| Formula | Space group | Case | Method | Result | observed |
|---|---|---|---|---|---|
| barium gadolinium niobate | I4/m | - | PBE0 | calculated bandgap energy 5.35 eV | - |
| 1T-CrTe2 | P-3m1 | - | r²SCAN | a-axis lattice constant 3.855 Å; c lattice constant 6.247 Å | a = 3.782, c = 6.02 Å (single crystal, 120 K, single-crystal X-ray diffraction) |
| cubic potassium manganese fluoride | - | - | HSEsol | c33 132 GPa; c44 25.4 GPa; c66 25.4 GPa | C44 = 25.6 GPa (cubic, single crystal, Brillouin scattering) |
| xenotime erbium phosphate | - | - | BLYP | volume per atom 12.3 Å³/atom | volume = 11.73 Å³/atom (diffraction) |
| Ba4Ga4Se12Sn | P-421c | - | revPBE | a-axis lattice constant 14.120 Å; c lattice constant 6.634 Å | a = 13.607, c = 6.51 Å (tetragonal) |
| cesium manganese bromide | P63/mmc | - | rev-vdW-DF2 | bulk modulus K 17 GPa | - |
| Ga2Ru | Fddd | - | vdW-DF3-opt2 | a-axis lattice constant 4.756 Å; b lattice parameter 8.226 Å; c lattice constant 8.713 Å | a = 8.19, c = 8.712 Å (orthorhombic TiSi2 type, ceramic, powder XRD, on the paper's own axes) |
| hafnium tin carbide MAX phase | - | - | HSE | c33 253 GPa; c44 102 GPa; c66 96.2 GPa | - |
| Mn5Si3-type Si3Zr5 | P63/mcm | - | revPBE+D3 | formation energy -0.94 eV atom⁻¹ | formation enthalpy = -138 kcal/mol, or -0.748 eV/atom (298 K) |
| lithium gallium selenide | Pna21 | - | B3LYP | volume per atom 24.5 Å³/atom | volume = 22.98 Å³/atom (diffraction) |
| Cs2Se8Sn3Zn | P212121 | - | BEEF-vdW | volume per atom 37.0 Å³/atom | volume = 32.44 Å³/atom (293 K, diffraction) |
| alpha-germanium selenide | Pnma | structure relaxed with r2SCAN+rVV10 | DD-RSH-CAM with spin-orbit coupling | calculated direct gap Eg^dir 1.29 eV | smallest direct gap = 1.15 eV (single crystal, room-temperature absorption) |